Compound	Space group	System	experiment	Method	Remark	Result
the gas-phase abstraction MoOCl4 + H → MoOCl3 + HCl	-	-	-	transition-state theory with Eckart tunneling on CCSD(T)//ωB97X-D3(BJ)	not checked against measurements; its basis overbinds saddles with such heavy atoms, so the barrier is probably too low	log₁₀ of the rate coefficient in cm³ molecule⁻¹ s⁻¹ at 100 °C in the high-pressure limit -10.7; log₁₀ of the rate coefficient in cm³ molecule⁻¹ s⁻¹ at 200 °C in the high-pressure limit -10.5; log₁₀ of the rate coefficient in cm³ molecule⁻¹ s⁻¹ at 300 °C in the high-pressure limit -10.4; log₁₀ of the rate coefficient in cm³ molecule⁻¹ s⁻¹ at 400 °C in the high-pressure limit -10.2
amorphous 1:2:1 indium-gallium-zinc oxide	-	O atom (bonded to 2 Ga and 2 Zn; to 2 Ga and 1 Zn without the defect; 3.56 Å from the defect) at an O vacancy holding two H (charge +2; as one H on metal and a hydroxyl; the missing O was bonded to 1 In, 2 Ga and 1 Zn; nearest metals Ga at 1.7 Å, Ga at 2.2 Å, In at 2.4 Å, Zn at 2.5 Å and Zn at 3.6 Å)	-	LAK on r2SCAN geometries	such values missed their lab check; a learned potential made the glass	electric quadrupole coupling constant C_Q of the O-17 nucleus 3.96 MHz
Si dangling bond back-bonded to three O atoms near the interface of SiO2 on Si0.75Ge0.25(001) strained to Si	-	3.6 Å into the a-SiO2 from interface 2	-	TASK	one site in one model; one charge is only metastable; the same calculation in HSE06 missed its lab check	ε(+1/0) − E_VBM, Si0.75Ge0.25 -0.55 eV; ε(0/-1) − E_VBM, Si0.75Ge0.25 1.55 eV
gaseous Mn(EtCp)	-	name: (ethylcyclopentadienyl)manganese	-	ωB97M-V//ωB97X-D3(BJ)	-	cation energy change on optimisation from the neutral molecule's geometry -0.25 eV; anion relaxation energy (E_relaxed − E_neutral geometry) -0.13 eV
F–Ta pair (neutral atoms, isolated)	-	lowest electronic state found, relative to the separated-atom limit	-	scalar-relativistic ωB97M-V	not checked against measurements; lacks spin-orbit coupling, which matters here	interaction energy at a separation of 1.4 Å 0.187 eV; interaction energy at a separation of 1.5 Å -3.195 eV
rock salt ZnO with Mg on 25% of the cation sites	-	stress-free, one quasi-random Zn36Mg12O48 cell	-	HSE06 on r2SCAN+rVV10 geometries	the same calculation in r2SCAN+rVV10 missed its lab check	E − Ewz 153.6 meV per formula unit
Ba3Al2Sn2	Immm	lattice parameters a < b < c	a = 4.594, b = 5.23, c = 20.634 Å (diffraction, on the paper's own axes)	DFT-r2SCAN	-	a-axis length 4.614 angstrom; lattice parameter b 5.286 angstrom; length of lattice vector c 20.720 angstrom
aqueous cleavage of the Si-N bond of Si(NH2)2(OH)-NHSiH3 (a cluster model of silicon nitride) by water (helped by acetic acid)	-	3 additional explicit water molecules, 1 M etchant, associative pathway, not the lowest path found	-	PBE0-D3(BJ)/SMD//B3LYP-D4	this method missed its lab check; ωB97M-V's Si-N barriers are far below those from measured etch rates	activation free energy at 25 °C (largest rise from the reactants or any earlier minimum) 59.5 kJ mol⁻¹
low-density a-InGaZnO4 (ρ = 5.24 g/cm³)	-	O atom (neighbours Ga at 1.87 Å (which has 4 O), Zn at 1.89 Å (4 O), In at 2.12 Å (5 O)), defect-free quenched configuration #1, spectral broadening 1 eV, measured ZnO peak used as the energy calibration standard	-	LAK with a full core hole on r2SCAN geometries	not checked against measurements; a learned potential made the glass	O K-edge σ_abs at peak 1 of 2 0.93 Mb; O K-edge absorption cross section at the 2nd of 2 peaks 0.83 Mb
amorphous HfO2 with 6.7 OH/nm²	-	reaction O-H* + HfI4 → O-HfI3* + HI at a full inhibitor layer of butanethiol (bound by BuSH + OH* → C4H9S* + H2O; 3.3 per nm²), less one molecule per cell,, 1.19 nm² of surface per supercell	-	r2SCAN+rVV10	not checked against measurements; an unconfirmed saddle; one patch of a glass that a learned potential made	apparent barrier (transition state vs. separated reactants) -0.82 eV; transition-state energy relative to the adsorbed state 0.77 eV; change in transition-state energy due to the inhibitor (inhibited − uninhibited, most favorable site on each) 1.32 eV
SiH4 on Ru(0001) precovered with 0.25 ML O in hcp sites, (2×2) cell	-	coverage 0.99 per nm², reacted: split into SiH2 (on Ru) and 2 × H (on Ru), 2 Si-H bonds opened	-	r2SCAN+rVV10	-	closest bonding distance of adsorbate Si to surface Ru 2.33 angstrom; closest bonding distance of adsorbate H to surface Ru 1.70 angstrom
O vacancy in the vicinity of the a-InGaZnO4/a-SiO2 interface	-	3.1 Å into the amorphous InGaZnO4 from interface 2, total charge 0, reaction: the O vacancy + H2 → 2 H on its cations	-	DFT-r2SCAN	one path at one site in one model; an end point may not be fully relaxed; more than one step, with one saddle converged; the path dips below its start; the path dips below its end; the reactants have a lower arrangement; only H's modes are counted; not checked against measurements	ZPE correction to the forward barrier (H) -0.018 eV; zero-point energy contribution to the forward reaction barrier for deuterium -0.013 eV; ZPE(transition state) − ZPE(final state) for hydrogen 0.022 eV; zero-point energy correction to the reverse barrier for deuterium 0.016 eV; ZPE(final state) − ZPE(initial state), H isotope -0.040 eV; reaction ZPE change, products minus reactants, with D -0.029 eV
surface reaction CCHO_ads → CCO_ads + H_ads on single-crystal Mo(111)	-	-	-	RPBE//rev-vdW-DF2	not checked against measurements	ΔE of reaction with adsorbates at infinite separation -0.29 eV
amorphous In2O3	-	In atom (neighbours O at 2.08, 2.13, 2.17 and 2.24 Å; H at 1.89 Å; nearest metal In at 3.17 Å; 1.88 Å from the defect) at an O vacancy holding one H (charge +1; as H on metal; the missing O was bonded to 3 In; nearest metals In at 1.9 Å, In at 2.0 Å, In at 2.9 Å, In at 3.6 Å and In at 3.7 Å)	-	LAK ΔSCF on r2SCAN geometries	not checked against measurements; a learned potential made the glass; without the cell's charged background, about 0.2 eV higher per unit of positive charge	indium 3d core-level binding energy minus its mean value in the film without defects 0.54 eV
adsorbate-free Si(001)-(2×1)	-	reaction SiH3Cl(g) → SiH3* + Cl* (dissociative adsorption; the two halves go to facing atoms of two dimer rows) at whichever two nearby dimer atoms give the lowest path (bare Si and bare Si), slab model with a 2.36 nm² lateral cell	-	rev-vdW-DF2//r2SCAN+rVV10	not checked against measurements	adsorption energy of the reactant before it reacts (negative values mean binding) -0.47 eV; reaction energy for the lowest-energy site found, from separated reactants to product -2.14 eV
NiSi	Pnma	free-standing (100) nanofilm (thickness 0.77 nm), 12 atomic planes, both surfaces ending in Si 0.87 Å above the adjacent Ni plane as cut, ordered H overlayer adsorbed on the upper surface at a coverage of 5.4 atoms nm⁻²	-	RPBE on rescaled r2SCAN geometries	-	Fermi-level DOS normalized per conductor atom 0.759 states/(eV atom)
O3 adsorption complex on Si0.5Ge0.5(100)-(2x1) at an hydrogen coverage of one atom per dimer atom	-	coverage 0.82 per nm², reacted: split into O (on Si) and O2 (on Ge and Si), 1 O-O bond opened	-	r2SCAN+rVV10	not checked against measurements; one random arrangement of the alloy; other products may be lower	ΔE_ads, reactive, from the gas phase (exothermic < 0) -7.62 eV
CHNH* → CH* + NH* on the Si-terminated (10-11) surface of hexagonal MoSi2	-	-	-	rev-vdW-DF2	the barrier may be too low, as DFT didn't follow the whole path	TS C···N distance (bond cleavage) 2.41 angstrom; absolute value of the transition-state imaginary frequency, frozen slab 205 1/cm; net charge on the adsorbate at the saddle point (Bader partitioning) -2.06 e; ΔE_ZPE‡ for the forward reaction -0.10 eV
3C-SiC	F-43m	Y_Si center, defect charge of -1	-	r2SCAN + T-matrix	not checked against measurements; the defect's scattering is probably a little low; a weak resonance can come from the cell's size	resonant frequency of phonon–defect scattering 4.2 THz
OH-terminated α-cristobalite SiO2(101), 4.9 single SiOH/nm²	-	reaction O-SiMe2(NMe2)* + N2H4 → O-SiMe2(NHNH2)* + HNMe2 (co-reactant's ligand exchange; following O-H* + SiMe2(NMe2)2 → O-SiMe2(NMe2)* + HNMe2; the grafted Si is bonded to one O of the surface), slab model with a 1.63 nm² lateral cell	-	ωB97M-V//r2SCAN+rVV10 with a CCSD(T) cluster correction	r2SCAN+rVV10 missed its lab check on barriers; a higher saddle may lie on the way	forward reaction barrier from the adsorbed state 1.28 eV; apparent activation energy (TS relative to the separated reactants) 0.49 eV; barrier for the back reaction of the adsorbed products 0.64 eV
hexagonal GaN	-	Pt_Ga center, M_tot = 2 μ_B at q = +1, M_tot = 3 μ_B at q = 0	-	DFT-HSE06	-	ΔQ (+1/0) 1.72 amu^½ Å; peak atomic displacement for the +1/0 charge-state pair 0.18 angstrom
gas-phase dissociative ionization e⁻ + MgCl(OiPr) → Mg(OiPr) + Cl⁺ + 2 e⁻	-	-	-	CCSD(T)//ωB97X-D3(BJ)	not checked against measurements	thermodynamic energy threshold E_thr at 0 K 17.69 eV
amorphous 1:1:2 indium-gallium-zinc oxide	-	Zn atom (bonded to 4 O at 1.91 to 2.03 Å), pristine, quenched model 3	-	LAK on r2SCAN geometries	such values missed their lab check; a learned potential made the glass	⁶⁷Zn quadrupole coupling C_Q (eQV_zz/h) 15.5 MHz
clean Cu(111) surface versus an a-SiO2 surface with 4.1 OH groups per nm²	-	initial uptake of HfI4 after the inhibitor 3-hexyne (100 Pa; a full layer wherever it stays), 10 Pa precursor partial pressure	-	transition-state theory on r2SCAN+rVV10 (no better than guessing on published processes)	this method missed its lab check on sticking probabilities; first steps on ideal surfaces, not a film's selectivity; one patch of a glass that a learned potential made; the limits are for a further step that takes 1 s or no time; the reference surface relaxed to a lower form; the slab has a lower form; this approach missed its lab check on selectivity; uptake on Cu(111) is rough	lower limit of log_10[R_uptake(Cu(111))/R_uptake(SiO2)] at 250 °C -6.2; lower limit of log_10[R_uptake(Cu(111))/R_uptake(SiO2)] at 350 °C -7.9; upper bound of log_10(r_Cu(111)/r_SiO2), r = uptake rate, at 250 °C 0.0; upper bound of log_10(r_Cu(111)/r_SiO2), r = uptake rate, at 350 °C 0.0